{"formula": "Ge1 Hf3 Zr4", "sg": "Pmm2", "case": "at the lattice parameters of Hf3Zr4Sn", "xc": "DFT (PBE)", "density of states within about 0.2 eV of the Fermi level [states/eV per atom]": 1.046}
{"formula": "Cl1 La1", "sg": "R-3m", "xc": "r2SCAN meta-GGA", "density of states within about 0.2 eV of the Fermi level [states/eV per atom]": 1.616, "mean Fermi velocity [10⁵ m/s]": 0.973}
{"formula": "L12 Fe3Ge", "xc": "DFT (PBEsol)", "density of states within about 0.2 eV of the Fermi level [states/eV per atom]": 0.755, "mean Fermi velocity [10⁵ m/s]": 2.401, "largest spin moment on one atom [μB]": 2.107, "Drude plasma energy (mean over directions) [eV]": 3.612, "resistivity times mean free path, ρλ (mean over directions) [10⁻¹⁶ Ω m²]": 11.09, "experimental value": "ordered moment = 2.2 μB (for Fe, magnetization and Mossbauer spectroscopy)"}
{"formula": "Nb1 Se3 Ta1", "sg": "P2_1/m", "xc": "DFT (PBE)", "density of states within about 0.2 eV of the Fermi level [states/eV per atom]": 0.446}